formula & space group & theory & remark & result & experiment \\
\hline
hcp Tb & P63/mmc & r2SCANh & - & cell length a 3.636 angstrom; cell parameter along the c axis 5.825 angstrom & a = 3.601, c = 5.693 Å (α (hcp), 293 K) \\
orthorhombic SrPbO$_{3}$ & Pnma, #62 & vdW-DF-cx & - & cell length a 6.042 angstrom; b-axis lattice constant 8.362 angstrom; cell parameter along the c axis 5.879 angstrom & a = 5.951 Å (powder X-ray diffraction, on the paper's own axes) \\
CaAlSiN3 & Cc & DFT (PBE) & - & cell length a 9.919 angstrom; b-axis lattice constant 5.691 angstrom; cell parameter along the c axis 5.073 angstrom & - \\
chalcopyrite CuAlSe$_{2}$ & - & LAK & - & cell length a 5.689 angstrom; cell parameter along the c axis 11.147 angstrom & a = 5.61 Å (298 K) \\
A15 Mo$_{3}$Si & - & revPBE+D3 & - & cell length a 4.829 angstrom & a = 4.89 Å \\
CaSnO3 & Pnma & DFT (PBE) & - & cell length a 5.750 angstrom; b-axis lattice constant 7.991 angstrom; cell parameter along the c axis 5.574 angstrom & a = 3.92 Å (perovskite, cubic or pseudocubic cell, on the paper's own axes) \\
chalcopyrite AgInS2 & I-42d & r2SCANh & - & cell length a 5.897 angstrom; cell parameter along the c axis 11.304 angstrom & a = 5.828, c = 11.19 Å (chalcopyrite, 298 K, low-temperature form) \\
hexagonal La$_{2}$O$_{3}$ & P$\bar{3}$m1, #164 & revPBE+D3 & - & cell length a 3.923 angstrom; cell parameter along the c axis 6.101 angstrom & a = 3.94, c = 6.13 Å (hexagonal) \\
SbO$_{2}$ & Pna2$_{1}$, #33 & revPBE+D3 & - & cell length a 5.478 angstrom; b-axis lattice constant 4.841 angstrom; cell parameter along the c axis 11.844 angstrom & a = 5.434, b = 4.809, c = 11.779 Å (diffraction, on the paper's own axes) \\
Ba2YInTe5 & Cmc21 & hybrid DFT (HSE06) & - & cell length a 4.542 angstrom; b-axis lattice constant 20.396 angstrom; cell parameter along the c axis 14.315 angstrom & a = 4.514, b = 20.087, c = 14.093 Å (153 K, diffraction, on the paper's own axes) \\
defect chalcopyrite CdGa$_{2}$S$_{4}$ & I$\bar{4}$, #82 & r2SCAN-L & - & cell length a 5.607 angstrom; cell parameter along the c axis 10.203 angstrom & a = 5.577, c = 10.08 Å (defect chalcopyrite, 298 K) \\
δ-CsSnI$_{3}$ & - & hybrid DFT (HSE06) & - & cell length a 10.777 angstrom; b-axis lattice constant 4.788 angstrom; cell parameter along the c axis 17.950 angstrom & a = 10.35, b = 4.763, c = 17.684 Å (300 K, X-ray diffraction, on the paper's own axes) \\
monoclinic SrAl$_{2}$O$_{4}$ & - & AM05 & - & cell length a 5.175 angstrom; b-axis lattice constant 8.835 angstrom; cell parameter along the c axis 8.468 angstrom; lattice angle β 93.59 degrees & a = 8.447, b = 8.816, c = 5.163 Å (diffraction, on the paper's own axes) \\
Co2MnSn & Fm-3m & r2SCANh & - & cell length a 6.088 angstrom & a = 6.003 Å (powder XRD) \\
PbFCl-type SrClF & - & rev-vdW-DF2 & - & cell length a 4.115 angstrom; cell parameter along the c axis 6.968 angstrom & a = 4.126, c = 6.958 Å \\
NaBO$_{2}$ & R$\bar{3}$c, #167 & DFT (PBEsol) & - & cell length a 11.906 angstrom; cell parameter along the c axis 6.375 angstrom & a = 11.94, c = 6.49 Å \\
YGa2 & P6/mmm & DFT (r2SCAN) & - & cell length a 4.177 angstrom; cell parameter along the c axis 4.136 angstrom & a = 4.211, c = 4.112 Å (diffraction) \\
Rb$_{4}$Ge(P$_{2}$S$_{6}$)$_{2}$ & C2/c, #15 & BEEF-vdW & - & cell length a 12.820 angstrom; b-axis lattice constant 8.304 angstrom; cell parameter along the c axis 24.284 angstrom; lattice angle β 101.41 degrees & - \\
NaCl-type RbBr & - & revTPSS & - & cell length a 6.999 angstrom & a = 6.85 Å (rock-salt, 298 K) \\
Cs$_{2}$CdSn$_{3}$Se$_{8}$ & P2$_{1}$2$_{1}$2$_{1}$, #19 & r2SCAN+D4 & - & cell length a 8.005 angstrom; b-axis lattice constant 12.856 angstrom; cell parameter along the c axis 18.638 angstrom & a = 7.934, b = 12.734, c = 18.539 Å (293 K, diffraction, on the paper's own axes) \\
SmPd2Al3 & #191 & HSE06+D3 & - & cell length a 5.331 angstrom; cell parameter along the c axis 4.142 angstrom & a = 5.413, c = 4.2 Å (diffraction) \\
LiSn$_{2}$As$_{2}$ & R$\bar{3}$m, #166 & revPBE+D3 & - & cell length a 3.963 angstrom; cell parameter along the c axis 24.105 angstrom & - \\
D8m Mo$_{5}$Si$_{3}$ & - & HSEsol & - & cell length a 9.558 angstrom; cell parameter along the c axis 4.836 angstrom & a = 9.62 Å (tI32) \\
CaTe$_{2}$O$_{5}$ & P2$_{1}$/c, #14 & DFT (PBEsol) & - & cell length a 9.403 angstrom; b-axis lattice constant 5.693 angstrom; cell parameter along the c axis 11.032 angstrom; lattice angle β 114.88 degrees & - \\
Sn2P2S6 & Pc & PBE0 & it relaxed far from the starting structure & cell length a 6.599 angstrom; b-axis lattice constant 7.694 angstrom; cell parameter along the c axis 12.071 angstrom; lattice angle β 124.16 degrees & a = 9.378, b = 7.488, c = 6.513 Å (ferroelectric monoclinic Pn, Pn setting, x-ray diffraction, on the paper's own axes) \\
monazite SmPO$_{4}$ & - & B3LYP & - & cell length a 6.425 angstrom; b-axis lattice constant 6.963 angstrom; cell parameter along the c axis 8.111 angstrom; lattice angle β 125.87 degrees & b = 6.89 Å (powder X-ray diffraction, on the paper's own axes) \\
ZnS2 & Pa-3 & r2SCAN+D3 & - & cell length a 5.912 angstrom & a = 5.954 Å (pyrite, synthesized under high pressure) \\
CdI2-type TiCl$_{2}$ & P$\bar{3}$m1, #164 & BLYP & it relaxed far from the starting structure & cell length a 3.669 angstrom; cell parameter along the c axis 11.367 angstrom & a = 3.561, c = 5.875 Å \\
Cs2AgVS4 & Fddd & DFT (PBEsol) & - & cell length a 5.721 angstrom; b-axis lattice constant 13.948 angstrom; cell parameter along the c axis 23.972 angstrom & a = 5.846, b = 13.943, c = 24.241 Å (on the paper's own axes) \\
Rh2FeSn & I4/mmm & optB88-vdW & - & cell length a 4.143 angstrom; cell parameter along the c axis 7.086 angstrom & a = 4.15, c = 6.912 Å (tetragonally distorted Heusler, 293 K) \\
LaRu$_{4}$Sb$_{12}$ & Im$\bar{3}$, #204 & AM05 & - & cell length a 9.258 angstrom & a = 9.27 Å (filled skutterudite) \\
rock salt MgS & Fm$\bar{3}$m, #225 & vdW-DF3-opt2 & - & cell length a 5.198 angstrom & a = 5.2 Å (cubic, 298 K) \\